First-principles data

DFT-HSE06 run on Ta3HfO8 [I4/mmm] (remark: doubtful: the cells may differ in a second way, such as a distortion that only some of them made, so their differences needn't come from the stated change) finished: D(E) averaged from about 0.4 eV below to about 0.4 eV above E_F = 0.653 states/eV per atom
DFT-HSE06 run on TaNbCo [P4/nbm] finished: D(E) averaged from about 0.4 eV below to about 0.4 eV above E_F = 0.662 states/eV per atom
DFT-PBEsol run on D024 TiPt3, ε_biax = +1% in the (0001) plane (remark: doubtful: the average over energy may be far from the value at the Fermi level itself, and can even change the other way) finished: D(E) averaged from about 0.4 eV below to about 0.4 eV above E_F = 0.572 states/eV per atom
DFT-r2SCAN run on Ta2MoPd9 [P4/mmm], ε_biax = +2.4% in the (001) plane finished: D(E) averaged from about 0.4 eV below to about 0.4 eV above E_F = 0.676 states/eV per atom, DOS spin polarization near E_F = 37.98 %, largest single-site spin moment (m_max) = 2.640 μ_B
DFT-HSE06 run on NbPt4S6Se4 [P3m1], under uniaxial strain of +2.4% in the [11-20] direction, other dimensions fixed finished: D(E) averaged from about 0.4 eV below to about 0.4 eV above E_F = 0.131 states/eV per atom
DFT-HSE06 run on ZrMn6Ge6 [P6/mmm], spins 120° order finished: D(E) averaged from about 0.4 eV below to about 0.4 eV above E_F = 0.349 states/eV per atom, largest single-site spin moment (m_max) = 3.886 μ_B; vs measured: ZrMn6Ge6 (P6/mmm): ordered moment = 2.15 μB (for Mn, 2 K, neutron powder diffraction)
SCAN+rVV10 run on In6PSb5 [Pmmm] finished: D(E) averaged from about 0.4 eV below to about 0.4 eV above E_F = 0.496 states/eV per atom
DFT-r2SCAN run on CaNi2Pd2Pb6 [Amm2] finished: D(E) averaged from about 0.4 eV below to about 0.4 eV above E_F = 0.510 states/eV per atom
rev-vdW-DF2 run on TiSn3SSe7 [Pm] finished: D(E) averaged from about 0.4 eV below to about 0.4 eV above E_F = 0.315 states/eV per atom
DFT-PBEsol run on Ga2SbNAs2 [P3m1] finished: D(E) averaged from about 0.4 eV below to about 0.4 eV above E_F = 0.343 states/eV per atom
DFT-r2SCAN run on Fe9Se10 [P-1] finished: D(E) averaged from about 0.4 eV below to about 0.4 eV above E_F = 0.609 states/eV per atom, DOS spin polarization near E_F = 5.61 %, largest single-site spin moment (m_max) = 3.319 μ_B
DFT-PBEsol run on BaSnCuSe3 [P2_1/m], ε_biax = +2% in the (010) plane finished: D(E) averaged from about 0.4 eV below to about 0.4 eV above E_F = 0.465 states/eV per atom, strain-induced change in total energy = 3.765 meV/atom, average of the two in-plane principal stresses (tension taken as positive) = 1.040 GPa